{"compound": "Ba2ZrTiO6", "space_group": "Fm-3m", "method": "r2SCANh", "computed band gap [eV]": 3.67, "lab value": "Ba2ZrTiO6 (alloy, Pm-3m): band gap 3.3 eV (diffuse reflectance)"}
{"compound": "O6Ru2Zn", "space_group": "P42/mnm, No. 136", "method": "r²SCAN", "E_f [eV/atom]": -1.19}